| Compound | Space group | System | Method | Remark | Result | lab value |
|---|---|---|---|---|---|---|
| gray antimony (Sb) | - | (0001) face, 14.7 Å thick film | GGA-PBEsol | - | mean distance to the nearest neighbour 2.913 Å; distance between the film's outermost nuclei 12.63 Å; shortest distance between two atoms 2.913 Å | - |
| rhombohedral SnGe3 | R3m | Sb_Ge (next to 4 Ge), +0.5% equibiaxial strain in (0001) ∥ cubic {111}, replacing 1 in every 21 | GGA-PBEsol | - | density of states within about 0.4 eV of the Fermi level 0.146 states/eV per atom | - |
| tetragonal BaMn2P2 (101) | I4/mmm | 3.6 Å thick film | GGA-PBE | - | density of states within about 0.2 eV of the Fermi level 0.813 states/eV per atom; spin polarisation near the Fermi level -56.66 %; largest spin moment on one atom 3.236 μB | - |
| TiNbO4 | Imm2 | N substituting for O (next to 2 Nb and 1 Ti), 12.5% N | r²SCAN | doubtful | density of states within about 0.4 eV of the Fermi level 0.293 states/eV per atom | - |
| monoclinic MnFe2CoNi2 (001) | P2/m | 6.1 Å thick film | GGA-PBE | - | work function 4.79 eV | - |
| zinc monoselenide (ZnSe) | - | (110)-oriented film, approximately 12 Å thick, with S on the outermost Se sites | GGA-PBEsol | - | mean distance to the nearest neighbour 2.355 Å; height between the outermost atoms 9.954 Å; distance from a replaced site to the nearest atom of the rest of the film 2.285 Å | - |
| rock-salt PbSe | Fm-3m | neutral Pb-on-Se antisite, 32-atom cell, Pb-rich | GGA-PBE | - | formation energy 1.50 eV | - |
| orthorhombic Ca12Bi2PSb3O3 | Fmm2 | - | GGA-PBEsol | - | mean electron effective mass 0.22 electron masses | - |
| trigonal LuCuNI (11-20) | P3m1 | 5.6 Å thick film | PBE+D3(BJ) | - | electron affinity 2.56 eV | - |
| hexagonal MoWSe4 | P-6m2 | W_Mo (q = 0), 24-atom supercell | GFN1-xTB (tight binding) | doubtful: it relaxed to a cell whose proportions differ from the given one's by over 8% | calculated widest gap near the Fermi level 1.154 eV; calculated gap between filled and empty levels 1.154 eV | Mo0.5W0.5Se2 (monolayer, P63/mmc): optical gap 1.63 eV (monolayer, 12 K, photoluminescence) |
| rhombohedral Na2TaNbO6 | R-3 | - | WC | - | calculated smallest direct gap 2.105 eV | - |
| TaNb2P3 | Cc | (010) surface, 14.1 Å film | PET-OMAD-S (machine-learned potential) | - | surface energy 2.50 J/m² | - |
| monoclinic GaAl5Sb6 | Cm | Vac_Sb (q = 0) (site 6 of 6), vs. pure elements, 36 atoms/cell | GGA-PBEsol | doubtful | formation energy 3.17 eV | - |
| ferroelectric lithium metaniobate (11-20) | R3c | 10.3 Å thick film | HSE06@PBE | - | ionization potential 8.14 eV | - |
| monoclinic Ga2AlAsSb2 | Cm | Al_i (q = 0), vs. pure elements, 36 atoms/cell | AM05 | doubtful: it includes the strain energy of another functional's geometry | formation energy 1.10 eV | - |
| CdZnNbVO7 | P1 | - | PET-OMat-S (machine-learned potential) | doubtful: the cell and its end members may not have kept one structure | energy of mixing from CdZnV2O7 and CdZnNb2O7 in the C2 structure -7.123 meV/atom | - |
| 3C-gallium monophosphide (110) | - | 7.7 Å thick film | GGA-PBE | doubtful: it includes the strain energy of another functional's geometry | surface energy 0.77 J/m² | surface energy 0.94 J/m² ((110) face, fracture energy, fracture experiments) |
| gold (Au) | - | (111)-oriented film, approximately 12 Å thick, with Ni on the outermost Au sites | r²SCAN | - | work function 4.86 eV | - |
| trigonal Mg2H2O3 | P-3m1 | nanosheet, 2-layer | PBE+D3(BJ) | - | ionization potential 3.79 eV | - |
| trigonal WSiC2 | P3m1 | In_W (site 1 of 2), 1/8 substitution | GGA-PBEsol | - | substitution energy 1.66 eV | - |
| TiC2O6 | C222 | - | GGA-PBE | - | formation energy -1.44 eV per atom | - |
| alpha-germanium(II) selenide | - | nanosheet, 1-layer | HSE | - | calculated band gap 1.54 eV | GeSe (Pnma): band gap 1.26 eV (nanostructure, 4 layers, diffuse reflectance) |
| PtCu2 | P-3m1 | (11-20) surface, 6.7 Å film | DFT-LDA | doubtful: it includes the strain energy of another functional's geometry | surface energy 2.27 J/m² | - |
| tetragonal chromium orthoniobate (CrNbO4) | I-4m2 | (100) face, 3.9 Å thick film | GGA-PBEsol | - | calculated band gap 0.46 eV | bulk CrNbO4 (alloy, P42/mnm): band gap 2.39 eV (UV-vis diffuse reflectance) |